| Crystal | Space group | Case | Method | Remark | Result | experiment |
|---|---|---|---|---|---|---|
| Ag4Bi2O5 | Pnna | - | r2SCAN+rVV10 | - | volume 16 Å³ per atom | volume 16.22 Å³/atom (diffraction) |
| CaB3C | P4/mbm | - | DFT (r2SCAN) | - | density 2.97 g/cm³; energy above competing phases 66 meV/atom; cohesive energy 6.04 eV/atom; states at Fermi level 0.11 per eV per atom | - |
| LiGaAl2GeAs4 | R3m | - | DFT (r2SCAN) | - | magnetic moment 0.0 μB per atom | - |
| ZnGaAs3 | Pnn2 | - | DFT (r2SCAN) | - | magnetic moment 0.0 μB per atom | - |
| LaIrO3(111) surface | Pnma | - | DFT (r2SCAN) | may be polar | surface energy 1.6 J/m² | - |
| Ba4Zr3TiO12 | I4mm | - | r2SCANh, of the electrons alone, at long wavelengths | - | birefringence 0.010; refractive index 2.125 | - |
| La4Nb4W5O27 | P4/mmm | wavelength: 633, thickness: 10 | DFT (r2SCAN) | - | least plasma energy over polarisations 2.39 eV; ratio of the second-greatest to the greatest of the three principal plasma energies 0.53; width of the clear window above the lowest plasmon 1.96 eV; reflectance at 633 nm 28 %; plasmonic quality −ε1/ε2 at 633 nm 0.16; lightness L* 48 | - |
| MgSnSb2 | I-42d | temperature: 900, bands: hse06, carriers: electrons, doping: 19 | perturbation theory (r2SCAN) | - | electronic permittivity, as AMSET was given it 12.0 | - |
| pyrite-type ZnSe2 | Pa-3 | temperature: 900, bands: hse06, carriers: electrons, doping: 19 | AMSET without the carriers' screening of phonons (r2SCAN's bands fitted to HSE06's, with spin-orbit coupling) | - | mobility of electrons at 900 K by AMSET 10 cm²/(V s); mobility of electrons at 900 K by AMSET along the second-best axis 10 cm²/(V s); share of polar phonons in the pure crystal's scattering of electrons at 900 K 93 %; rate at which polar phonons scatter electrons in the pure crystal at 900 K 259.3 per ps; mobility with 10¹⁹ electrons per cm³ at 900 K by AMSET 10 cm²/(V s); conductivity with 10¹⁹ electrons per cm³ at 900 K by AMSET 16 S/cm | - |
| CuAu-ordered Ga2AsP | - | - | Boltzmann equation in r2SCAN | - | share of the lattice thermal conductivity that is tunnelling between modes at 300 K by the Boltzmann equation in r2SCAN 0.00 %; ratio of the best direction's lattice thermal conductivity to the worst's at 300 K by the Boltzmann equation in r2SCAN 1.18; lattice thermal conductivity in its worst direction at 300 K by the Boltzmann equation in r2SCAN 40.13 W/(m K); mean width of the phonons, as a share of their frequency, at 300 K by the Boltzmann equation in r2SCAN 0.50 %; mean lattice thermal conductivity at 300 K by the Boltzmann equation in r2SCAN 45.02 W/(m K) | GaP0.5As0.5 (alloy, F-43m): thermal conductivity 0.14 W/(cm K) (polycrystal, 273 K, Te-, Se- or Si-doped, n = 2-4e18 cm-3) |
| Hf4NbRhBi2 | I4/mcm | - | r2SCAN, with independent particles | - | film's extinction coefficient k at 193 nm 2.58; film's refractive index n at 193 nm 2.03; thickness for an optical density of 3 at 193 nm 41 nm | - |
| Ti3MoN4 | Pm-3m | - | DFT (r2SCAN) | - | bulk modulus 312 GPa | - |